Simulation summary

Compound; Space group; System; Method; Remark; Result; observed
palladium; -; -; DFT-LDA; doubtful; density of states within about 0.4 eV of the Fermi level 1.547 states/eV per atom; -
B2 iron rhodium; -; -; PET-OMat-S (machine-learned potential); -; volume 13.5 Å³/atom; volume = 13.41 Å³/atom (diffraction)
VNbO4; I41md; (1 1 0) surface, 7.0 Å slab; GGA-PBEsol; -; "mean distance to the nearest neighbour 1.881 Å; distance between the film's outermost nuclei 6.676 Å; shortest distance between two atoms 1.823 Å"; -
HfSnO4; P21212; -; GGA-PBE; -; volume 12.4 Å³/atom; -
NaBi3; P63/mmc; neutral Na monovacancy, 24-site supercell, μ_Bi at the Bi-rich limit; GGA-PBEsol; -; defect formation energy 0.37 eV; -
HfZrNb2O8; Pm; -; GGA-PBEsol; -; density of states within about 0.4 eV of the Fermi level 0.419 states/eV per atom; -
B2 ScAl; Pm-3m; (1 1 0) surface, 21.3 Å slab; RPBE; -; work function 3.57 eV; -
GaAl2P2As; Imm2; (0 1 0) surface, 5.9 Å slab; r²SCAN+D3(BJ); -; electron affinity 5.00 eV; -
alpha-quartz silicon(IV) oxide; -; (0001) surface, 12.7 Å slab; GGA-PBE; -; electron affinity 4.67 eV; SiO2 (amorphous): electron affinity = 0.9 eV (298 K)
Mn2AlSb; P21; -; r²SCAN; -; "density of states within about 0.2 eV of the Fermi level 0.569 states/eV per atom; spin polarisation near the Fermi level -24.00 %; largest spin moment on one atom 2.963 μB"; -
Hf5Al2C3; C2/m; Cd dopant on an Al site, 1 out of 6; GGA-PBE; -; density of states within about 0.4 eV of the Fermi level 0.338 states/eV per atom; -
TaMoS2Te2; P-6m2; I dopant on a Te site, 1 out of 8; DFT-LDA; -; density of states within about 0.4 eV of the Fermi level 0.488 states/eV per atom; -
Ti3Co; Pm-3m; -; RPBE; -; volume 15.5 Å³/atom; -
rutile germanium(IV) oxide; P42/mnm; (1 0 0) surface, 6.6 Å slab; TPSS; doubtful: it includes the strain energy of another functional's geometry; surface energy 0.92 J/m2; -
manganese metatitanate-II; -; neutral Mn monovacancy, calculated in a cell of 40 atoms; r²SCAN; -; "net spin moment of the cell 3 μB; largest spin moment on one atom 4.434 μB"; -
wurtzite indium monoarsenide; P63mc; (11-20) surface, 4.4 Å slab; GGA-PBE; -; electron affinity 3.50 eV; InAs (zincblende, F-43m): electron affinity = 4.9 eV (298 K)
WMoS3Te; P3m1; neutral W monovacancy, 24-atom supercell, elemental reference states; rev-vdW-DF2; -; defect formation energy 3.08 eV; -
Sc2InAlO6; R3; neutral In antisite on the Sc site (site 1 of 2), calculated in a cell of 40 atoms; GGA-PBEsol; -; "mean outward shift of the defect site's first shell of neighbours 0.046 Å; largest shift of a host atom 0.064 Å"; -
ordered Ga0.875Al0.125As; Pm; neutral As monovacancy (site 5 of 6), calculated in a cell of 32 atoms; r²SCAN; doubtful: the moment doesn't fit the electron count, so bands are partly filled on this k-mesh; "net spin moment of the cell 0.630 μB; largest spin moment on one atom 0.064 μB"; -
AuCu4Al5; Cm; -; PET-OMat-S (machine-learned potential); -; bulk modulus 108 GPa; -
VAu4; I4/m; -; PET-OMat-S (machine-learned potential); -; volume 17.1 Å³/atom; -
HfVO4; Cmmm; (010) surface, 13.2 Å film; GGA-PBEsol; -; calculated band gap 0.00 eV; -
wolfram; -; (1 1 0) surface, 8.9 Å slab; GGA-PBE; -; work function 4.81 eV; work function = 5.25 eV (bcc, single crystal, (110) face, field emission retarding potential)
cristobalite-type boron orthophosphate; I-4; neutral B self-interstitial, calculated in a cell of 30 atoms; PW91; -; "net spin moment of the cell 1 μB; largest spin moment on one atom 0.395 μB"; -
HfZrSn2S8; Pm; free-standing 2D crystal, layer number N = 1; rev-vdW-DF2; -; hole mass (harmonic mean over directions) 0.360 m_e; -
KSnAs; P63mc; (10-10) surface, 7.1 Å slab; DFT-LDA; -; calculated smallest direct gap 0.543 eV; -
MoSTe; P3m1; V substituting for Mo (site 4 of 4), 8.33% V; rev-vdW-DF2; doubtful; lattice constant c 26.32 Å; -
LaAu; Cmcm; (0 1 0) surface, 11.4 Å slab; r²SCAN; doubtful: it includes the strain energy of another functional's geometry; surface energy 0.77 J/m2; -
Al4PSbAs2; I-4; neutral As monovacancy (site 1 of 2), calculated in a cell of 32 atoms; r²SCAN; doubtful; "net spin moment of the cell 0.329 μB; largest spin moment on one atom 0.033 μB"; -
PbSnO2; I-4m2; free-standing 2D crystal, layer number N = 1; vdW-DF2; -; electron affinity 2.18 eV; -
gamma-TaNO; -; (0 0 1) surface, 19.2 Å slab; MACE-MPA-0 (machine-learned potential); -; surface energy 0.96 J/m2; -
TiNbC2; P4/mmm; neutral Ti monovacancy, 32-atom supercell, elemental reference states; GGA-PBEsol; -; defect formation energy 6.91 eV; -